Calculated properties

Compound  Space group  Functional  Volume per atom [Å³/atom]  experiment
Rb<sub>2</sub>KNaS<sub>4</sub>  P-6m2, No. 187  r2SCAN+rVV10  30.5  -
Os<sub>3</sub>Al<sub>2</sub>  I4/mmm, No. 139  r2SCAN  13.6  -
U<sub>6</sub>Co<sub>9</sub>B<sub>4</sub>  P6/mmm, No. 191  r2SCAN  12.7  -
Li<sub>2</sub>MnO<sub>3</sub>  P31m, No. 157  r2SCAN+U  8.9  Li2MnO3 (C2/m): volume 8.24 Å³/atom (diffraction)
CsMgAs  P4/nmm  r2SCAN  31.1  -
MnCo  Pm-3m, No. 221  r2SCAN  12.3  -
NaAgAl<sub>2</sub>S<sub>4</sub>  Pc, No. 7  r2SCAN+rVV10  21.9  -
Li<sub>8</sub>Sb<sub>2</sub>O<sub>7</sub>  Cm, No. 8  r2SCAN  11.6  -